DFT results

WC predicts that Zn2SSe (P-4m2) (+3% biaxial strain in the (100) plane, other dimensions held) has a calculated minimum direct band gap of 1.171 eV. HSE06@PBE predicts that monoclinic NaOH (P21/m) ((010) plane strained biaxially by +2.25%) has a calculated minimum direct band gap of 4.660 eV. HSE06@PBE predicts that α-quartz SiO2 (P3221) (-2.4% biaxial strain in the (0001) plane) has a calculated minimum direct band gap of 7.929 eV. Experimentally, unstrained SiO2 (P42/mnm) has an optical gap of 8.75 eV (single crystal, 290 K, optical absorption threshold). HSE06@PBE gives Ba1 Ca1 Hf2 O6 (P4/mmm) (lattice parameters set to BaSrHf2O6 values) a calculated minimum direct band gap of 5.716 eV. r²SCAN+D3(BJ) predicts that I2 K2 Na2 O1 (I4/mmm) (under biaxial strain of +3.6% in the (001) plane, other dimensions fixed) has a calculated minimum direct band gap of 1.927 eV. GW (G₀W₀@PBE) gives Al2 As1 P1 (P-4m2) (lattice parameters set to Ga2PAs values) a calculated minimum direct band gap of 2.127 eV. LDA (VWN) predicts that Ba1 O1 (P4/nmm) has a calculated minimum direct band gap of 3.519 eV. Measurements on Ba1 O1 (NaCl type, Fm-3m) find a smallest direct gap of 3.98 eV (single crystal, 2 K, direct gap at X point). r²SCAN+rVV10 gives Br2 Cl1 Cs1 Pb1 (P4/mmm) a calculated minimum direct band gap of 1.692 eV. In experiments on Br2 Cl1 Cs1 Pb1 (alloy, Pnma), the band gap is 2.59 eV. DFT-HSE06 gives PbHfO3 (R3m) (-1% biaxial strain in the (0001) plane) a calculated minimum direct band gap of 4.104 eV. Experiment gives unstrained PbHfO3 (perovskite, Pbam) a band gap of 3.4 eV (optical measurement). HSE06@PBE predicts that Al1 Ga2 P3 (I-4m2) (lattice parameters set to Ga2AlAs3 values) has a calculated minimum direct band gap of 2.013 eV. PBE0@PBE predicts that As1 Cl1 Cs1 La1 (R3m) has a calculated minimum direct band gap of 3.041 eV. HSE06@PBE predicts that Nb1 O4 Y1 (P2/c) ((010) plane strained biaxially by -0.75%) has a calculated minimum direct band gap of 5.742 eV. Experimentally, unstrained Nb1 O4 Y1 (C2/c) has a band gap of 4.4 eV (transmittance). mBJ predicts that Pt2 S8 Sn1 Ti1 (C2/m) has a calculated minimum direct band gap of 1.292 eV. HSE03 gives B3 Ga1 N2 P2 (P-6m2) a calculated minimum direct band gap of 0.986 eV. PBE+D3(BJ) gives Ge1 Si3 Sn2 (I-4m2) (under 3 GPa) a calculated minimum direct band gap of 0.277 eV. DFT-PBE predicts that O5 Ta2 (Pmm2) has a calculated minimum direct band gap of 2.782 eV. When O5 Ta2 (Amm2) is measured, the band gap is 4.0 eV (powder, diffuse reflectance).